{"compound": "Fe2Th", "space_group": "Fd-3m", "system": "ferromagnetic", "method": "LDA", "D(E) averaged from about 0.2 eV below to about 0.2 eV above E_F [states/eV per atom]": 1.522, "spin polarization near the Fermi level [%]": -46.63, "maximum site-projected spin moment [μ_B]": 1.305}
{"compound": "L12 Pd3Sc", "method": "r2SCAN", "D(E) averaged from about 0.2 eV below to about 0.2 eV above E_F [states/eV per atom]": 0.581, "average Fermi velocity [10⁵ m/s]": 4.015}
{"compound": "titanium monosulfide", "space_group": "P-6m2", "system": "[0001] axis strained by +2%, remaining dimensions unchanged", "method": "GFN1-xTB (tight binding)", "D(E) averaged from about 0.2 eV below to about 0.2 eV above E_F [states/eV per atom]": 2.085, "average Fermi velocity [10⁵ m/s]": 0.616, "E_strain [meV per atom]": 4.106, "axial stress under uniaxial loading (tensile positive) [GPa]": 3.565}
{"compound": "NiSi2", "space_group": "Fm-3m", "system": "-2.4% biaxial strain in the (110) plane", "method": "LDA", "V/N [Å3/atom]": 12.5, "experiment": "unstrained NiSi2 (Fm-3m): volume = 13.17 Å³/atom (diffraction)"}